First-principles data

Task: estimate the rev-vdW-DF2 result for CF4 [I-43m].
Answer: calculated band-gap energy 8.90 eV

Task: estimate the HSE06 result for orthorhombic FeGa₂N₃ [Pmn2₁, #31].
Answer: calculated band-gap energy 2.73 eV

Q: What does HSE06 give for tetragonal ordered In₀.₂Al₀.₈N [I4̄, #82]?
A: The calculated band-gap energy is 4.15 eV.
Measurements on In0.2Al0.8N (alloy, P63mc) find a band gap of 4.44 eV (film, in the basal plane, 300 K, spectroscopic ellipsometry).

Q: What does DD-RSH-CAM with spin-orbit coupling give for wolframite-type GaTaO4 [P2/c]?
A: The calculated band-gap energy is 6.26 eV.
In experiments on it, the band gap is 4.61 eV (powder, diffuse reflectance).

Task: estimate the HSE06 with spin-orbit coupling result for Tl3BiO3 [P213].
Answer: calculated band-gap energy 2.53 eV

Task: estimate the HSE06 with spin-orbit coupling result for trigonal SbAsTe₂Se [P3m1, #156].
Answer: calculated band-gap energy 0.41 eV

Task: estimate the HSE06 result for rhombohedral K₂TaNbO₆ [R3m, #160].
Answer: calculated band-gap energy 3.73 eV
When KTa0.5Nb0.5O3 (alloy) is measured, the band gap is 3.6 eV.

Task: estimate the HSE06 result for monoclinic LiAgF₄ [C2/c, #15].
Answer: calculated band-gap energy 3.40 eV

Q: What does r2SCAN give for orthorhombic HfZr₂TiPt₄ [Pmm2, #25]?
A: The calculated band-gap energy is 0.00 eV.

Task: estimate the r²SCAN+rVV10 result for LaBiOSe2 [P4/nmm].
Answer: calculated band-gap energy 0.87 eV

Q: What does HSE06 give for cubic Rb₂Zn₃Sn₂Sb₆ [I4̄3m, #217]?
A: The calculated band-gap energy is 0.97 eV.

Q: What does r²SCAN+rVV10 give for tetragonal Ca₆BiS₂ClF₁₀ [I4mm, #107]?
A: The calculated band-gap energy is 1.10 eV.

Task: estimate the r2SCAN result for TiVGeSi3 [P3112].
Answer: calculated band-gap energy 0.00 eV

Q: What does evGW0 give for orthorhombic CsRbCdSnTe₄ [Fdd2, #43]?
A: The calculated band-gap energy is 2.19 eV.

Task: estimate the HSE06 result for orthorhombic Ag₃SnGe₃SiP₆ [I222, #23].
Answer: calculated band-gap energy 0.97 eV

Q: What does HSE06 give for monoclinic Cs₂In₂TeS₃ [C2/c, #15]?
A: The calculated band-gap energy is 2.93 eV.

Q: What does HSE06 give for hexagonal In₂Ga₂GeO₅N₂ [P6₃mc, #186]?
A: The calculated band-gap energy is 2.54 eV.

Task: estimate the r2SCAN result for NaGdTi2O6 [Cmc21].
Answer: calculated band-gap energy 2.97 eV

Q: What does rev-vdW-DF2 give for tetragonal Nb₃S₂ [I4/mmm, #139]?
A: The calculated band-gap energy is 0.00 eV.

Task: estimate the r2SCAN result for Nb6SiSb [F4132].
Answer: calculated band-gap energy 0.00 eV

Task: estimate the r2SCAN result for MgNiZn [Cmcm].
Answer: calculated band-gap energy 0.00 eV

Q: What does HSE06+D3 give for orthorhombic WTeSe [Pnma, #62]?
A: The calculated band-gap energy is 0.00 eV.

Q: What does HSE06 give for ScAl7N8 [Pm]?
A: The calculated band-gap energy is 4.67 eV.

Task: estimate the DD-r²SCANH with spin-orbit coupling result for HgBeTe2 [I-42d].
Answer: calculated band-gap energy 1.65 eV